compound	symmetry	system	experiment	method	remark	result
Hf$_{3}$Se$_{2}$S$_{3}$Te	No. 1	-	-	PET-OMat-S+D3(BJ) (machine-learned potential)	-	bulk modulus 33 GPa
LuTi$_{2}$Mn$_{3}$	No. 123	-	-	MACE-MPA-0 (machine-learned potential)	-	minimum optical phonon frequency ω$_{min}$ at the Γ point (imaginary modes negative) 58.95 cm^-1
WO$_{3}$	No. 221	+2.25% shear, axes [001] and [110]	unstrained WO3 (monoclinic): band gap = 2.6 eV (approximate value)	HSE06 hybrid DFT	-	computed VBM–CBM gap 1.7 eV
Ca$_{4}$ZnO$_{5}$	No. 79	-	-	MACE-MPA-0+D3(BJ) (machine-learned potential)	-	V/N 13 Å3/atom
Rb2InLaI6	R3	at 1 GPa	-	MACE-MPA-0+D3(BJ) (machine-learned potential)	doubtful: it relaxed to a cell whose proportions differ from the given one's by over 8%	V/N 43 Å3/atom
zinc-blende MgSe	-	(001)-plane biaxial strain: -1.2%	-	r2SCAN meta-GGA	-	E(ε) − E(0) 1.239 meV per atom; mean biaxial stress (tension positive) -0.606 GPa
YScAs	P4/nmm	-	-	r2SCAN meta-GGA	doubtful: two programs disagree under PBEsol	ρλ along the c-axis 89.15 10⁻¹⁶ Ω m²
L12-ordered CoPt$_{3}$	-	(001)-plane biaxial strain: -3%	unstrained CoPt3 (Pm-3m): volume = 14.06 Å³/atom (diffraction)	DFT (PBEsol)	-	V/N 14 Å3/atom
AuTlBr4	C2/m	-0.75% biaxial strain in the (010) plane	-	r2SCAN+rVV10	-	V/N 32 Å3/atom
TaO$_{2}$H	No. 160	-	-	DFT-LDA	-	minimum optical phonon frequency ω$_{min}$ at the Γ point (imaginary modes negative) 396.4 cm^-1
Ga$_{2}$Al$_{3}$S$_{8}$	No. 12	-	-	MACE-MPA-0 (machine-learned potential)	-	minimum optical phonon frequency ω$_{min}$ at the Γ point (imaginary modes negative) 84.88 cm^-1
CaPt$_{2}$GaGe	No. 107	-	-	DFT (PBEsol)	-	D(E) averaged from about 0.2 eV below to about 0.2 eV above E$_{F}$ 0.492 states/eV per atom; directionally averaged bare plasma frequency 4.381 eV; intraband plasma frequency ω$_{p}$ (E ∥ ab) 4.211 eV; ω$_{p}$ ∥ c 4.702 eV; product of resistivity and electron mean free path, averaged over directions 15.06 10⁻¹⁶ Ω m²; (ρλ)_ab 14.66 10⁻¹⁶ Ω m²
Li$_{2}$Sr$_{2}$PSb	No. 187	-	-	DFT (PBEsol)	-	electron effective mass m* 0.39 m_0
LiTiIrSn	No. 216	-	-	DFT (PBEsol)	-	bulk modulus 157 GPa
Y$_{4}$AlGaN$_{6}$	No. 12	-	-	B3PW91	-	computed VBM–CBM gap 2.3 eV
Nb$_{3}$TiRh$_{2}$	No. 99	-	-	r2SCAN meta-GGA	-	mass density 8.998 g/cm^3; mean nearest-neighbour distance 2.723 Å; lattice constant a 2.906 Å; cell parameter along the c axis 11.64 Å; mean radius of the first coordination shell around the niobium site 2.988 Å
In$_{3}$Ga$_{2}$Al$_{2}$N$_{7}$	No. 119	-	-	DFT (PBEsol)	-	ΔH$_{f}$ -0.5 eV per atom
NaIrTe$_{2}$	No. 164	-	-	DFT (PBEsol)	-	bulk modulus 50 GPa
PbHgBe$_{2}$Te$_{4}$	No. 156	-	-	DFT (PBEsol)	-	D(E) averaged from about 0.2 eV below to about 0.2 eV above E$_{F}$ 0.267 states/eV per atom
Sb$_{2}$Se$_{2}$Te	No. 160	[0001] axis strained uniaxially by -3%	unstrained Sb2Se2Te (R3m): a = 4.112, c = 29.495 Å (diffraction)	r2SCAN+D3(BJ)	-	lattice constant a 4.139 Å; cell parameter along the c axis 28.64 Å; mass density 6.203 g/cm^3; mean nearest-neighbour distance 2.903 Å; minimum first-shell distance around Se 2.815 Å; d$_{max}$ from Se to its first coordination shell 3.011 Å
Pb3Zn2Se2Te3	R3m	-	-	r2SCAN meta-GGA	-	mass density 6.100 g/cm^3; mean nearest-neighbour distance 2.782 Å; lattice constant a 4.276 Å; cell parameter along the c axis 66.70 Å; mean bond length between the Pb site and its 4 nearest neighbours 3.105 Å
PtCo$_{2}$Cu$_{3}$	No. 187	-	-	LDA (VWN)	-	magnetic moment per atom 0.5 μB per atom
Ga$_{4}$S$_{4}$TeSe	No. 44	-	-	PET-OMAD-S+D3(BJ) (machine-learned potential)	-	polycrystalline transverse sound velocity 2.220 km/s; elastic Debye temperature θ$_{D}$ 255.9 K
K$_{2}$HfF$_{4}$Cl$_{2}$	No. 12	-	-	r2SCAN+SOC	-	computed VBM–CBM gap 6.2 eV
Cu3InSb	P-6m2	-	-	r2SCAN meta-GGA	-	V/N 17 Å3/atom
In$_{5}$As$_{3}$SO$_{2}$	No. 25	-	-	SevenNet-l3i5 (machine-learned potential)	-	elastic Debye temperature θ$_{D}$ 193.8 K
YAl$_{2}$InO$_{6}$	No. 148	-	-	DFT (PBEsol)	-	elastic modulus C$_{33}$ 245.7 GPa; elastic modulus C$_{44}$ 51.11 GPa; ν$_{H}$ 0.285; longitudinal wave velocity of the polycrystalline aggregate 7.280 km/s; polycrystalline transverse sound velocity 3.990 km/s; elastic Debye temperature θ$_{D}$ 576.6 K
ScSbSe3	P21/m	-1% uniaxial strain along [100]	-	HSE06+D3(BJ)	-	computed direct gap E$_{g}$,dir 1.322 eV; E(ε) − E(0) 0.606 meV per atom; σ (uniaxial, tension positive) -0.765 GPa
Nb3W	Pm-3n	+3.38% shear strain between [001] and [110]	-	HSE06 hybrid DFT	-	D(E) averaged from about 0.2 eV below to about 0.2 eV above E$_{F}$ 0.945 states/eV per atom; E(ε) − E(0) -3.490 meV per atom; shear component of the stress tensor -1.152 GPa
KAu	Fm-3m	-	-	HSE06 hybrid DFT	-	mass density 4.880 g/cm^3; mean nearest-neighbour distance 3.425 Å; lattice constant a 6.849 Å; mean bond length between the K site and its 6 nearest neighbours 3.425 Å
HgSnAsSb	No. 24	-	-	vdW-DF-cx	-	D(E) averaged from about 0.2 eV below to about 0.2 eV above E$_{F}$ 0.064 states/eV per atom
BaGeF$_{6}$	No. 148	-	-	HSEsol+SOC	doubtful	hole effective mass (harmonic mean over directions) 5.122 m_0